| Compound | Space group | System | lab value | Method | Remark | Result |
|---|---|---|---|---|---|---|
| molybdenum | - | - | - | PBEsol+SOC | - | density of states N(E) averaged over approximately EF ± 0.2 eV 0.618 states/eV per atom; average vF 7.828 10⁵ m/s |
| Cu₂NCl | C2, monoclinic | - | - | r2SCAN | - | density of states N(E) averaged over approximately EF ± 0.2 eV 0.412 states/eV per atom; average vF 3.716 10⁵ m/s |
| RePt₉ | P6̄m2, hexagonal | under 12 GPa pressure | - | LDA | - | density of states N(E) averaged over approximately EF ± 0.2 eV 1.421 states/eV per atom |
| VGeSi | F222, orthorhombic | - | - | revPBE | - | density of states N(E) averaged over approximately EF ± 0.2 eV 0.613 states/eV per atom |
| Nb₆AlBi | Pm3̄, cubic | - | - | optB88-vdW | - | density of states N(E) averaged over approximately EF ± 0.2 eV 1.286 states/eV per atom |
| NiAgCu₂ | P2₁/m, monoclinic | (010) biaxial strain, ε = -2% | - | r2SCAN | - | density of states N(E) averaged over approximately EF ± 0.2 eV 0.444 states/eV per atom |
| SrRuN₂ | P4/nmm, tetragonal | - | - | optB88-vdW | - | density of states N(E) averaged over approximately EF ± 0.2 eV 0.612 states/eV per atom |
| PtNiAgCu₅ | Pmm2, orthorhombic | uniaxial [001] strain of -0.75% | - | PW91 | - | density of states N(E) averaged over approximately EF ± 0.2 eV 0.467 states/eV per atom |
| PdNiGe | P3m1, trigonal | (0001) biaxial strain, ε = -0.8% | - | PBEsol | doubtful: it relaxed to a cell whose proportions differ from the given one's by over 8% | density of states N(E) averaged over approximately EF ± 0.2 eV 0.544 states/eV per atom; strain-induced change in total energy 0.072 meV atom⁻¹; average in-plane normal stress (+ tensile, − compressive) -0.351 GPa |
| LuTaPtZn | P4mm, tetragonal | - | - | LAK | - | density of states N(E) averaged over approximately EF ± 0.2 eV 0.613 states/eV per atom; average vF 4.124 10⁵ m/s |
| VWN | Cm, monoclinic | - | - | SCAN | - | density of states N(E) averaged over approximately EF ± 0.2 eV 0.702 states/eV per atom |
| NiSbTe₄ | P2/m, monoclinic | uniaxial [100] strain of -1.6% | - | LDA | - | density of states N(E) averaged over approximately EF ± 0.2 eV 0.595 states/eV per atom |
| Nb₂CN | P4/mmm, tetragonal | - | - | r2SCAN | - | density of states N(E) averaged over approximately EF ± 0.2 eV 0.431 states/eV per atom; average vF 7.977 10⁵ m/s |
| La2FeAlO6 | P4/mmm | - | - | PBE | - | density of states N(E) averaged over approximately EF ± 0.2 eV 0.268 states/eV per atom; electron spin polarization in an energy window around EF -56.74 % |
| H-phase Ti₂AlC | - | - | - | PBEsol | - | density of states N(E) averaged over approximately EF ± 0.2 eV 0.349 states/eV per atom |
| TiPt₃Si₄ | Pm, monoclinic | under 6 GPa pressure | - | LAK | - | density of states N(E) averaged over approximately EF ± 0.2 eV 0.485 states/eV per atom |
| Ir₃PtNiSi₅ | P4mm, tetragonal | - | - | r2SCAN | - | density of states N(E) averaged over approximately EF ± 0.2 eV 0.489 states/eV per atom |
| LiVO2 | R-3m | -3% uniaxial strain along [0001] | - | r2SCAN | - | density of states N(E) averaged over approximately EF ± 0.2 eV 0.508 states/eV per atom; average vF 2.874 10⁵ m/s; strain-induced change in total energy 6.796 meV atom⁻¹; uniaxial stress (+ tensile, − compressive) -8.219 GPa |
| Mn₆Cu₂CO | P4/mmm, tetragonal | - | - | r2SCAN | - | density of states N(E) averaged over approximately EF ± 0.2 eV 0.315 states/eV per atom; electron spin polarization in an energy window around EF -15.57 %; largest on-site spin moment 3.584 μB |
| NbRu | P4/mmm | at 3 GPa | - | PBEsol | - | density of states N(E) averaged over approximately EF ± 0.2 eV 1.141 states/eV per atom; average vF 4.734 10⁵ m/s |
| HfTaSi₂ | Immm, orthorhombic | - | - | PBE | - | density of states N(E) averaged over approximately EF ± 0.2 eV 0.403 states/eV per atom; average vF 6.530 10⁵ m/s |
| Ta₂CAl | R3̄m, rhombohedral | - | - | PBE | - | density of states N(E) averaged over approximately EF ± 0.2 eV 0.648 states/eV per atom; average vF 4.090 10⁵ m/s |
| TiPb₂TaO₆ | Fm3̄m, cubic | - | - | PBEsol | - | density of states N(E) averaged over approximately EF ± 0.2 eV 0.295 states/eV per atom |
| La₃In | P6₃/mmc, hexagonal | (101̄0) biaxial strain, ε = -3.6% | - | PBE | - | density of states N(E) averaged over approximately EF ± 0.2 eV 1.192 states/eV per atom |
| Fe₄Pd₂PtNi | C2/m, monoclinic | - | - | PBE | - | density of states N(E) averaged over approximately EF ± 0.2 eV 0.655 states/eV per atom; electron spin polarization in an energy window around EF -54.31 %; largest on-site spin moment 2.866 μB |
| CuAl | P3m1, trigonal | - | - | PBE | - | density of states N(E) averaged over approximately EF ± 0.2 eV 0.293 states/eV per atom |
| SbAlP₂ | P4̄m2, tetragonal | same cell size and shape as GaAlP₂ | - | PBE | - | density of states N(E) averaged over approximately EF ± 0.2 eV 0.464 states/eV per atom; average vF 5.603 10⁵ m/s |
| Y₂Mg₃Ag₅ | Amm2, orthorhombic | - | - | PBEsol | - | density of states N(E) averaged over approximately EF ± 0.2 eV 0.688 states/eV per atom |
| AgCuAu₂Sn₂ | Immm, orthorhombic | uniaxial [001] strain of -0.75% | - | PBE+rVV10L | - | density of states N(E) averaged over approximately EF ± 0.2 eV 0.346 states/eV per atom |
| B2 YZn | - | - | C11 94 GPa, C12 46.5 GPa (single crystal, single-crystal measurement) | PBEsol | - | density of states N(E) averaged over approximately EF ± 0.2 eV 1.140 states/eV per atom; average vF 2.916 10⁵ m/s; Voigt–Reuss–Hill shear modulus 35.16 GPa; Young's modulus (Voigt–Reuss–Hill average) 89.80 GPa; C11 97.28 GPa; C12 52.10 GPa |
| ZrVC₂ | R3̄m, rhombohedral | - | - | PBE | - | density of states N(E) averaged over approximately EF ± 0.2 eV 0.460 states/eV per atom; average vF 3.879 10⁵ m/s |
| Zr₂Ti₂NbN₅ | Immm, orthorhombic | - | - | PBE | - | density of states N(E) averaged over approximately EF ± 0.2 eV 0.418 states/eV per atom |